Simulation summary

At the DFT-PBEsol level, Ge2NiZr (No. 129) shows an E_f of -0.66 eV atom⁻¹. According to DFT-r2SCAN, Ge3Hf2Zr2 (No. 12) has a D(E) averaged from about 0.2 eV below to about 0.2 eV above E_F of 0.460 states/eV per atom. At the DFT-PBEsol level, LiCrO2 (lithium chromite) (No. 12) (+0.75% biaxial strain in the (001) plane) shows a cell volume per atom of 8.6 Å3/atom. As measured, unstrained LiCrO2 (R-3m) has a volume of 8.76 Å³/atom (diffraction). At the rSCAN level, a 2D sheet of BiOI (bismuth(III) oxyiodide) (+1.5% biaxial strain in its plane) shows an electron effective mass of 0.19 m_0. At the WC level, Cd3SeTe2 (I4/mmm) shows a cell volume per atom of 25.4 Å3/atom. At the DFT-r2SCAN level, MnNiZn6 (No. 139) shows a lattice parameter along the a axis of 5.375 Å, a c lattice constant of 7.317 Å, a volumetric mass density of 7.948 g cm⁻³, a mean nearest-neighbour (NN) spacing of 2.638 Å, a distance from zinc to the closest atom in its first coordination shell of 2.638 Å and a distance from zinc to the furthest atom in its first coordination sphere of 2.688 Å. At the DFT-PBEsol level, Mn7Ru (No. 229) (remark: without LO-TO splitting) shows an ω_max(Γ) of 313 cm⁻¹. According to DFT-r2SCAN, AuClS2 (No. 20) (+1% uniaxial strain along [100]) has a directionally averaged hole effective mass (harmonic mean) of 1.454 m_0.